Computed values

compound, functional, lattice constant a [Å], lattice constant c [Å], lab value
C14 Fe₂Sc, vdW-DF2, 4.996, 8.190, "a = 4.954, c = 8.104 Å (powder, energy-dispersive XRD at zero pressure)"